DFT results

Calculations on a substitutional Ni impurity at the Al site (10-fold site) in Zr₂Al₃ intermetallic in Fdd2 (1/18 substitution) with r2SCAN yield a density of states within about 0.4 eV of the Fermi energy of 0.592 states/eV per atom.
Calculations on a substitutional Hf impurity at the Zr site in zirconium niobium carbide (Zr₄NbC₄) in I4/m (1/16 substitution) with r2SCAN yield a density of states within about 0.4 eV of the Fermi energy of 0.401 states/eV per atom.
With mBEEF, we obtain for TiW2 in I4/mmm a density of states within about 0.4 eV of the Fermi energy of 0.963 states/eV per atom.
With r2SCAN, we obtain for a substitutional Cd impurity at the Si site in B27 TiSi (1/16 substitution) a density of states within about 0.4 eV of the Fermi energy of 0.446 states/eV per atom.
Calculations on a substitutional B impurity at the C site in V₄AlC₂P in P6̄m2 (1/8 substitution) with HSE12s yield a density of states within about 0.4 eV of the Fermi energy of 0.296 states/eV per atom.
With r²SCAN+D3(BJ), we obtain for copper titanium telluride (Cu₂TiTe₃) in P2₁/m a density of states within about 0.4 eV of the Fermi energy of 0.266 states/eV per atom.
Calculations on a neutral Ge-on-Si antisite (next to 5 Pt, 2 Si and 1 Ti) in TiPt3Si3Ge in Pm (32-atom cell) with PBEsol yield a density of states within about 0.4 eV of the Fermi energy of 0.508 states/eV per atom.
Calculations on a neutral Ag-on-Sc antisite (4-fold site) in scandium silver telluride (Sc₆AgTe₂) in P6̄2m (supercell of 27 atoms) with PBEsol yield a density of states within about 0.4 eV of the Fermi energy of 1.029 states/eV per atom.
Calculations on a substitutional Si impurity at the Sb site in Hf₂CSb in R3̄m (1/7 substitution) with r2SCAN yield a density of states within about 0.4 eV of the Fermi energy of 0.493 states/eV per atom.
Calculations on Hf₄Ti₂OsRu intermetallic in P4/mmm with SCAN yield a density of states within about 0.4 eV of the Fermi energy of 1.068 states/eV per atom.
Calculations on a neutral native Cu interstitial in Ag₄Cu₃ intermetallic in R3m (supercell of 28 atoms) with r²SCAN+D3(BJ) yield a density of states within about 0.4 eV of the Fermi energy of 0.272 states/eV per atom.
With r²SCAN+rVV10, we obtain for TiCoGe in Cmc21 a density of states within about 0.4 eV of the Fermi energy of 0.793 states/eV per atom.
Calculations on Cu3Au-type MgPt₃ with PBEsol yield a density of states within about 0.4 eV of the Fermi energy of 0.761 states/eV per atom, a G_H of 95.24 GPa, a Hill-averaged Young's modulus of 248.6 GPa, a C11 of 297.4 GPa, a C12 of 170.1 GPa and a C44 of 124.8 GPa.
Calculations on a neutral Ba-on-In antisite in barium indium nitride (Ba₉In₄N) in P1̄ (supercell of 28 atoms) with HSE06 yield a density of states within about 0.4 eV of the Fermi energy of 0.787 states/eV per atom.
With HSE06, we obtain for Pt substituting for Au in YRhAuAg in Pmmm (1 in 8) (remark: doubtful) a density of states within about 0.4 eV of the Fermi energy of 0.099 states/eV per atom.
With PBEsol, we obtain for a substitutional Ir impurity at the Co site (next to 9 Co and 3 Mo) in MoCo₅ intermetallic in P6̄2m (1/30 substitution) a density of states within about 0.4 eV of the Fermi energy of 1.206 states/eV per atom, a spin polarization P close to the Fermi level of -13.86 % and a maximum atom-resolved spin moment of 0.949 μB.
Calculations on Au substituting for Co in VIrCoGa in F-43m (1 in 8) with PBEsol yield a density of states within about 0.4 eV of the Fermi energy of 0.715 states/eV per atom, a spin polarization P close to the Fermi level of 42.87 %, a total spin magnetic moment of the cell of 15.56 μB and a maximum atom-resolved spin moment of 1.400 μB.
Calculations on a substitutional Zr impurity at the Hf site in HfTiAsP in P6̄m2 (1/8 substitution) with optB88-vdW yield a density of states within about 0.4 eV of the Fermi energy of 0.359 states/eV per atom.
With HSE06, we obtain for a neutral In-on-Al antisite (next to 10 Al and 2 In) in InAl₈ intermetallic in I4/mmm (supercell of 27 atoms) (remark: doubtful) a density of states within about 0.4 eV of the Fermi energy of 0.394 states/eV per atom.
With r²SCAN+rVV10, we obtain for a neutral Mo-on-Co antisite (site 3 of 4) in TaNb₂MoCo₁₂ intermetallic in I4mm (supercell of 32 atoms) a density of states within about 0.4 eV of the Fermi energy of 0.811 states/eV per atom.
Calculations on a neutral Mg vacancy (site 2 of 5) in Mg13Co in C2/m (28-atom cell) with PBEsol yield a density of states within about 0.4 eV of the Fermi energy of 0.450 states/eV per atom.
With HSE06, we obtain for GeSi₂C₂Sn in Pmm2 a density of states within about 0.4 eV of the Fermi energy of 0.133 states/eV per atom.
As measured, MnAlGe (P4/nmm) has an ordered moment of 1.4 μB (powder, for Mn, neutron diffraction). With LDA, we obtain for C38-type MnAlGe a density of states within about 0.4 eV of the Fermi energy of 0.625 states/eV per atom, a spin polarization P close to the Fermi level of -32.57 % and a maximum atom-resolved spin moment of 1.950 μB.
With PBEsol, we obtain for In₅AlN₃As₃ in P31m a density of states within about 0.4 eV of the Fermi energy of 0.245 states/eV per atom.
Calculations on Sc₃ZnAl₂ intermetallic in P4/mmm with PBEsol yield a density of states within about 0.4 eV of the Fermi energy of 0.569 states/eV per atom.
With PBEsol, we obtain for LaPdGa intermetallic in P31m a density of states within about 0.4 eV of the Fermi energy of 0.612 states/eV per atom.
With MS-B86bl, we obtain for a substitutional Zn impurity at the Al site in aluminum boride (AlB₂) in P6/mmm (1/8 substitution) a density of states within about 0.4 eV of the Fermi energy of 0.136 states/eV per atom.
With HSE06, we obtain for CaRhAl5 in P4/mmm a density of states within about 0.4 eV of the Fermi energy of 0.299 states/eV per atom.
With r2SCAN, we obtain for a substitutional Zn impurity at the Au site in TiAu₂ intermetallic in I4/mmm (1/18 substitution) a density of states within about 0.4 eV of the Fermi energy of 0.530 states/eV per atom, a spin polarization P close to the Fermi level of 45.81 %, a total spin magnetic moment of the cell of 5.445 μB and a maximum atom-resolved spin moment of 0.549 μB.
Calculations on TiCuAl₂ intermetallic in R3̄m with HSE06 yield a density of states within about 0.4 eV of the Fermi energy of 0.593 states/eV per atom.
With r2SCAN, we obtain for a substitutional Sc impurity at the Ta site in Ta₂W₃Mo₂ intermetallic in C2/m (25% Sc substitution) a density of states within about 0.4 eV of the Fermi energy of 0.524 states/eV per atom.
Calculations on a neutral In-on-Sr antisite in SrAgIn₂ intermetallic in Cmcm (supercell of 32 atoms) with EV93 yield a density of states within about 0.4 eV of the Fermi energy of 0.400 states/eV per atom.